Simulation summary

crystal & space group & system & functional & remark & result \\
\hline
AlCu$_{3}$ & Pmmn & (100) facet & DFT-r2SCAN & - & work function 4.89 eV \\
bcc Y & - & - & r2SCAN+rVV10 & the magnetic order is undecided & magnetic moment 0.49 μB/atom \\
MnO$_{5}$V$_{2}$ & Cmcm & - & r2SCAN+rVV10 & - & shear modulus 28 GPa; Young's modulus 79 GPa \\
NiO$_{6}$V$_{2}$ & P-1 & - & r2SCAN+U & - & formation energy -2.11 eV/atom \\
Ag$_{5}$CdMg$_{2}$ & C2/m & (31-2) facet & RPBE & relaxed again to a volume 10% larger than its try's & adsorption energy of O by RPBE 0.51 eV \\
Cu$_{2}$HgS$_{4}$Si & Pmn2$_{1}$ & - & r2SCAN+rVV10 & - & mean surface energy of the equilibrium shape 0.49 J/m²; formation energy of a 5 nm particle -0.416 eV per atom \\
CdMgO$_{2}$ & P3m1 & - & DFT-r2SCAN & - & formation energy -1.97 eV/atom \\
AuCl$_{4}$Tl & C2/c & neutral Cl vacancy & r2SCAN+rVV10 & - & change of the net moment by a vacancy 1 μB \\
cuspidine-type Ga$_{2}$Gd$_{4}$O$_{9}$ & - & - & an estimate of Ce³⁺'s light (PBEsol ΔSCF and a learned potential's force constants) & - & estimated Stokes shift of Ce³⁺ 0.29 eV; estimated width of each of Ce³⁺'s two emission bands at 300 K 230 meV \\
ZnAlBS4 & I-4 & - & r2SCAN+rVV10 & - & shear modulus 36 GPa; Young's modulus 93 GPa \\
GeMn$_{2}$Pt$_{5}$ & Pbam & (110) facet & DFT-r2SCAN & - & surface energy 1.77 J/m2 \\
Y2W2O7 & C2/m & - & r2SCAN+U & - & calculated band gap 1.42 eV \\